DFT results

## B2TaW2 in P4/mbm
DFT-LDA results
formation enthalpy: -0.40 eV per atom

## caesium lead bromide in I4/mcm
hybrid DFT (HSE06) results
a-axis lattice constant: 8.272 Å
c-axis length: 12.07 Å
density ρ: 4.662 g cm⁻³
average nearest-neighbor distance: 3.158 Å
lab value: CsPbBr3 (orthorhombic, Pnma): density = 4.86 g/cm³

## C2HfSi in Pmc21
DFT (r2SCAN) results
volume per atom: 12.7 Å3/atom

## Ce4GeMn4Si3 in I4mm
DFT (PBEsol) results
formation enthalpy: -0.49 eV per atom

## AlCdF6 in R-3
PET-MAD-S 1.6 (machine-learned potential) results
bulk modulus K: 22 GPa

## TiV2MoN4 in P3m1
DFT (r2SCAN) results
bulk modulus K: 334 GPa

## tantalum monosulfide in P63/mmc
SevenNet-0 (machine-learned potential) results
volume per atom: 15.4 Å3/atom

## ordered Sn0.25Si0.75 in P-4m2, uniaxial strain ε = -3% along [100]
GFN1-xTB (tight binding) results
volume per atom: 23.8 Å3/atom

## Cu2GaInS4 in I-4, uniaxial strain ε = -0.75% along [110]
DFT (r2SCAN) results
strain energy per atom: 0.304 meV/atom
uniaxial stress σ (positive in tension): -0.662 GPa

## CaPdAuGa2 in I-4m2
DFT (r2SCAN) results
DOS within ~0.2 eV of E_F: 0.410 states/eV per atom
ħω_p (directional average): 5.914 eV
Drude plasma frequency for light polarized in the basal plane: 6.022 eV
Drude plasma energy ħω_p along the c axis: 5.690 eV
ρ × λ (directional average): 11.83 10⁻¹⁶ Ω m²
basal-plane resistivity scaling figure of merit (ρ_0λ): 11.01 10⁻¹⁶ Ω m²

## AuIn2La3 in P4/mmm
DFT (r2SCAN) results
bulk resistivity × MFP, c direction: 13.94 10⁻¹⁶ Ω m²

## rock-salt TaC in Fm-3m, +4.5% uniaxial strain along [110]
OFR2 results
DOS within ~0.2 eV of E_F: 0.324 states/eV per atom
average Fermi velocity: 9.151 10⁵ m/s
ħω_p (directional average): 8.073 eV
ρ × λ (directional average): 7.077 10⁻¹⁶ Ω m²
uniaxial stress σ (positive in tension): 19.59 GPa
lab value: unstrained TaC (Fm-3m): plasma energy = 7.9 eV (fit to optical phase data)